Computed values

Calculations on monoclinic B36Ba4HNSr2 [Cm] (nonmagnetic calculation) with r2SCAN yield a V/N of 10.8 Å³/atom.
With r2SCAN, we obtain for hexagonal CuLa12Ni23Rh36 [P-6m2] a V/N of 16.0 Å³/atom.
With r2SCAN, we obtain for tetragonal Al24RuTi7 [P4/mmm] a V/N of 15.4 Å³/atom.
Experimentally, Bi2Te3 (R-3m) has a volume of 33.95 Å³/atom (diffraction). With HSE06+D3, we obtain for rhombohedral bismuth(III) telluride [R-3m] a V/N of 32.4 Å³/atom.
As measured, O4Y2 (P21/c) has a volume of 17.16 Å³/atom (diffraction). Calculations on monoclinic O4Y2 [C2/m] with HSE06 yield a V/N of 12.8 Å³/atom.
With r2SCAN, we obtain for orthorhombic CdCu2GeSe2Te2 [Fmm2] a V/N of 25.8 Å³/atom.
Calculations on BaGa [R-3m] with r2SCAN+rVV10 yield a V/N of 38.6 Å³/atom.
Calculations on monoclinic BeN4Si2Zn [Pc] (nonmagnetic calculation) with r2SCAN yield a V/N of 9.3 Å³/atom.
Calculations on tetragonal OSc2Y2 [P4/mmm] with r2SCAN+rVV10 yield a V/N of 21.6 Å³/atom.
Calculations on monoclinic HfO8SnZr2 [P2] with r2SCAN yield a V/N of 12.3 Å³/atom.
With HSEsol, we obtain for tetragonal Ag3Al8Cu4RbTe16 [I-4] a V/N of 29.3 Å³/atom.
With r2SCAN, we obtain for SrCaYBiO6 [P-1] a V/N of 14.3 Å³/atom.